Simulation summary

formula	space group	system	measured	functional	volume per atom [Å³ per atom]
CdFeIn₂Cl₄	I-4	-	-	r²SCAN+rVV10	25.0
Li₆Mn₂O₅	C2	-	-	r2SCAN	9.5
CsI	Amm2	-	CsI (Pm-3m): volume = 47.62 Å³/atom (diffraction)	PBE	236.9
CsRbMo₂F₆	F-43m	-	-	r²SCAN+U	19.2
NaLaFeO₄	P4/nmm	-	-	r²SCAN+U	12.9
ThAu₂	P6/mmm	-	volume = 22.25 Å³/atom (diffraction)	PBE	23.0
AgAl3S5	P1	-	-	r²SCANh	21.3
andreyivanovite (CrFeP)	Pnma	nonmagnetic calculation	CrFeP (Pnma): volume = 11.55 Å³/atom (diffraction)	r2SCAN	10.7